Calculated properties

Compound & Space group & Case & Theory & Result & experiment \\
\hline
CaMnNiP2 & I-4m2 & neutral P vacancy, 25-atom cell & HISS & near-Fermi-level density of states (DOS, window half-width ≈ 0.4 eV) 0.243 states/eV per atom; spin polarization ratio near the Fermi energy 3.54 %; M$_{tot}$ per cell 20.32 μ_B; maximum local spin moment 4.038 μ_B & - \\
orthorhombic BaHgSe$_2$ & Pmc2$_1$, orthorhombic & - & evGW0@PBEsol & calculated width of the largest electronic gap close to E$_F$ 1.669 eV; calculated HOMO-LUMO gap 1.669 eV & band gap 1.56 eV (optical diffuse reflectance spectroscopy) \\
lacunar spinel Ti$_4$GaS$_8$ (001) surface & - & 14.8-Å-thick slab & DFT-PBEsol & E$_{surf}$ 0.35 J m⁻² & - \\
rhombohedral Cr$_2$ZnC & R$\bar{3}$m, rhombohedral & - & DFT-PBEsol & near-Fermi-level density of states (DOS, window half-width ≈ 0.2 eV) 0.965 states/eV per atom; mean magnitude of the group velocity on the Fermi surface 2.449 10⁵ m/s & - \\